Simulation summary

Task: estimate the r²SCAN result for KNi₂Ga₉ in No. 189.
Answer: calculated electronic band gap 0.00 eV

Q: What does r2SCAN0 give for BaMgO₂ in No. 152?
A: The calculated electronic band gap is 5.78 eV.

Task: estimate the DD-r2SCANH with spin-orbit coupling result for Zr₂SeS₅ in No. 6.
Answer: calculated electronic band gap 1.92 eV

Q: What does HSE06+D3 give for CdGa4As4Se in R3m?
A: The calculated electronic band gap is 1.36 eV.

Q: What does optB86b-vdW give for HgAsP in No. 156?
A: The calculated electronic band gap is 0.34 eV.

Task: estimate the HSE result for C2Cl4F2 in Pnma.
Answer: calculated electronic band gap 6.54 eV

Q: What does r2SCAN+U give for Mg₈Mn₃O₁₁ in No. 166?
A: The calculated electronic band gap is 3.27 eV.

Task: estimate the HSE result for Li2Ni3F8 in P4332.
Answer: calculated electronic band gap 6.09 eV

Q: What does DD-RSH-CAM with spin-orbit coupling give for Zn2SiO4 in I-42d?
A: The calculated electronic band gap is 6.86 eV.
Experimentally, Zn2SiO4 (willemite, R-3) has a band gap of 5.4 eV.

Task: estimate the r2SCANh result for Hg₂BeTe₃ in No. 9.
Answer: calculated electronic band gap 1.20 eV

Q: What does HSE give for Y₂ZrO₅ in No. 15?
A: The calculated electronic band gap is 4.88 eV.

Task: estimate the r2SCANh result for BaSc2(SO3)4 in P-1.
Answer: calculated electronic band gap 4.92 eV

Task: estimate the DD-r2SCANH with spin-orbit coupling result for Mg₄Te₃S in No. 160.
Answer: calculated electronic band gap 3.18 eV

Task: estimate the HSE result for Mg4GeN4 in P-1.
Answer: calculated electronic band gap 2.68 eV

Task: estimate the HSE result for Ba₂Ge₂Te₅ in No. 33.
Answer: calculated electronic band gap 1.41 eV

Q: What does HSE give for Ag₂HgSnTe₄ in No. 121 (remark: without spin-orbit coupling)?
A: The calculated electronic band gap is 0.27 eV.

Q: What does HSE give for GaAl3O6 in P-1?
A: The calculated electronic band gap is 5.81 eV.
In the lab, GaAl3O6 (alloy, R-3c) shows a band gap of 7.88 eV (film, XPS energy-loss onset).

Q: What does r²SCAN give for RuIr₃ in No. 139?
A: The calculated electronic band gap is 0.00 eV.

Task: estimate the r²SCAN result for YHf2N3 in P-3m1.
Answer: calculated electronic band gap 0.00 eV

Task: estimate the HSE result for CuBe₂GaSe₄ in No. 121.
Answer: calculated electronic band gap 2.78 eV

Q: What does HSE give for CuAu-ordered GaAlN₂?
A: The calculated electronic band gap is 4.18 eV.

Task: estimate the HSE result for Gd₇Pt₂Te₂ in No. 44.
Answer: calculated electronic band gap 0.00 eV

Task: estimate the DD-RSH-CAM with spin-orbit coupling result for rhombohedral LiNbO₃ in No. 161.
Answer: calculated electronic band gap 6.01 eV
When LiNbO3 (R3c) is measured, the optical gap is 3.78 eV.

Q: What does r2SCAN+U give for KBaGdMo₃O₁₂ in No. 5?
A: The calculated electronic band gap is 4.06 eV.

Task: estimate the HSE result for Pb3SnTe4 in R-3m.
Answer: calculated electronic band gap 0.89 eV

Q: What does HSE give for Sn₃Se₃S in No. 11?
A: The calculated electronic band gap is 1.37 eV.

Q: What does DD-r2SCANH with spin-orbit coupling give for InP?
A: The calculated electronic band gap is 1.53 eV.
In experiments on InP (F-43m), the band gap is 1.35 eV (sphalerite, at Γ).

Q: What does DD-r2SCANH give for α-Mg₂SiO₄?
A: The calculated electronic band gap is 8.98 eV.
Experiment gives Mg2SiO4 (Pnma) a band gap of 8.7 eV (forsterite, 300 K, normal-incidence specular reflectance).

Q: What does HSE give for NaErTi2O6 in Pmc21 (remark: 4f levels left out)?
A: The calculated electronic band gap is 4.55 eV.

Q: What does HSE give for Sr₂ThO₄ in No. 55?
A: The calculated electronic band gap is 4.90 eV.

Q: What does HSE give for Ba₂CuUO₆ in No. 87?
A: The calculated electronic band gap is 3.15 eV.

Task: estimate the G0W0 with spin-orbit coupling result for Cd₂Ge₃O₈ in No. 212.
Answer: calculated electronic band gap 4.16 eV